Simulation summary

BiNa₂SbSe₄ (space group P2/m) | PBEsol+D3(BJ) | calculated band gap E_g: 0.68 eV
V₃TiCN₃ (space group Pm3̄m) | PBEsol | volume per atom: 8.7 Å^3/atom
Ta4CuAu2 (space group Cmmm) | EAM (force field) | Hill shear modulus: 38.66 GPa | aggregate Young's modulus Y (VRH): 107.5 GPa | Hill-averaged Poisson ratio: 0.391 | polycrystalline longitudinal sound velocity: 3.679 km s⁻¹ | transverse elastic wave velocity in the polycrystal: 1.560 km s⁻¹ | Debye temperature derived from elastic moduli: 201.7 K
TaRb₂FrO₄ (space group I4̄2m), +1% isotropic strain within the (001) plane | r2SCAN+D3(BJ)-ATM (remark: without LO-TO splitting) | highest-frequency Γ mode without LO–TO splitting: 831 1/cm
In₂ZnLaCd (space group I4mm) | PBEsol | lowest q = 0 optical phonon frequency ν_opt (minus sign if imaginary): 58.74 1/cm | basal-plane resistivity due to electron-phonon scattering at 300 K: 16.26 micro-ohm cm | phonon-limited resistivity along the c axis at 300 K: 59.36 micro-ohm cm | λ_ep: 0.307 | electron mean free path λ (300 K): 13.31 nm
SnInCu (space group P2/m) | PBEsol | volume per atom: 20.2 Å^3/atom
RuCrZrV (space group P4mm) | MACE-MPA-0 (machine-learned potential) | formation energy: -0.16 eV atom⁻¹
Zr₂SSe₂Te (space group Pm), +2.4% [001] uniaxial strain | BEEF-vdW | density of electronic states g(E) within roughly 0.2 eV on either side of the Fermi level: 0.110 states/eV per atom | ΔE vs. the undeformed cell: 4.167 meV atom⁻¹ | uniaxial stress (tension positive): 1.964 GPa
Ta₃Sc (space group P6₃/mmc) | HSE06 | volume per atom: 19.8 Å^3/atom
Mg₂Si (space group P4/nmm) | r2SCAN | formation energy: -0.08 eV atom⁻¹ [expt.: Mg2Si (Fm-3m): formation enthalpy = -67 kJ/mol]
Fe₂As₂O₇ (space group C2/m) | mTASK | magnetic moment per atom: 0.73 μ_B/atom
GaInN₂ (space group P3m1), -2% [0001] uniaxial strain | HSE06 | calculated band gap E_g: 1.59 eV [expt.: In0.5Ga0.5N (alloy, wurtzite, P63mc): band gap = 1.75 eV (film, 295 K, optical absorption)]